First-principles data

trigonal AlGaP2 in P3m1, -3% uniaxial strain along [11-20] | r2SCAN | atomic volume 20 Å^3/atom
trigonal CdPbSe2 in P3m1 | PBE | atomic volume 35 Å^3/atom
delta-MoN in P63mc, -1.2% biaxial strain in the (0001) plane | SevenNet-l3i5 (machine-learned potential) | atomic volume 10 Å^3/atom; vs experimental value: unstrained MoN (P63mc): volume 10.01 Å³/atom (diffraction)
HfZr2Ti2N5 in R3m | PBEsol | atomic volume 11 Å^3/atom
tetragonal FeScLa2O6 in P4/mmm | LDA | atomic volume 12 Å^3/atom
rhombohedral Sn3Ge2Pb9 in R3m | PBE | atomic volume 39 Å^3/atom
Ru3Co5 in Pmm2, -1.5% biaxial strain in the (010) plane | MACE-MPA-0 (machine-learned potential) | atomic volume 12 Å^3/atom
La2MnN2Cl2 in I4/mmm | PBEsol | atomic volume 17 Å^3/atom